Nb₂Te₃ (110) (P2₁/m, #11), 9.5 Å thick film
functional: MS0
EA: 3.60 eV

Pt₃O₄ (platinum(II,IV) oxide) (Pm3̄n, #223), (111) face, 8.1 Å thick film
functional: HSE03
average DOS within approximately ±0.2 eV of the Fermi level: 0.636 states/eV per atom

PtS₄F (P1̄, #2), Cl-on-F substitution, sublattice concentration 1/4
functional: HSE06+D3(BJ)
calculated largest Eg near the Fermi energy: 2.655 eV
calculated energy gap between occupied and unoccupied states: 2.655 eV

Ru₃RhPt (P3m1, #156), Pd-on-Rh substitution (next to 6 Rh and 6 Ru), 16.7% Pd substitution
functional: r2SCAN
average DOS within approximately ±0.4 eV of the Fermi level: 1.057 states/eV per atom

BaHOBr (Pnma), (010) surface, 8.6 Å film
functional: LDA
EA: 2.38 eV

MgCdSi2P4 (I-4), Ga substituting for Cd, 1 in 4
functional: r2SCAN
lattice constant a: 5.691 Å
unit-cell parameter c: 10.24 Å
⟨dNN⟩ (dopant site, 4-fold coordination): 2.441 Å
ΔV/V (per-atom volumes): -1.241 %

Mo₂Ni (I4/mcm, #140)
functional: LDA
remark: doubtful: it includes the strain energy of another functional's geometry
ΔHf: 0.05 eV per atom

Hf3Zr2C2N3 (C2/m)
functional: TM
average DOS within approximately ±0.4 eV of the Fermi level: 0.225 states/eV per atom

In5AlP5Sb (P3m1), S substituting for P (site 2 of 5), 1 in 15
functional: r2SCAN
lattice constant a: 4.223 Å
unit-cell parameter c: 20.55 Å
⟨dNN⟩ (dopant site, 4-fold coordination): 2.625 Å
ΔV/V (per-atom volumes): 0.568 %

La₆NbO₁₂ (R3̄, #148), Sr-on-La substitution, sublattice concentration 1/12
functional: PBEsol
remark: doubtful: the average over energy may be far from the value at the Fermi level itself, and can even change the other way
average DOS within approximately ±0.4 eV of the Fermi level: 0.879 states/eV per atom

Ti₂ZrMoTe₈, 2D form
functional: HSE06
largest atomic spin magnetic moment: 2.159 μB

Pt₃TeS₅ (Cm, #8), 2D form, number of layers: 2
functional: r2SCAN+D3(BJ)
remark: doubtful
ionization potential (IP): 4.90 eV

Sc6SiSe3S2 (C2/m), (010) surface, 11.2 Å film
functional: r2SCAN
average DOS within approximately ±0.2 eV of the Fermi level: 0.582 states/eV per atom

Cu₂SnS₃ (dicopper tin trisulfide) (Fdd2, #43), (010) face, 17.1 Å thick film
functional: PBEsol
ionization potential (IP): 4.85 eV
observed: Cu2SnS3 (Cc): ionisation energy 5.18 eV (powder, photoemission yield spectroscopy)

InGeTe₃ (P3̄1m, #162), 2D form, number of layers: 2
functional: HSE12
ionization potential (IP): 5.80 eV

TiTaMnIr, (110) surface slab, thickness of about 9 Å, with substitution of the outermost Ir by Pd
functional: HISS
calculated band gap: 0.00 eV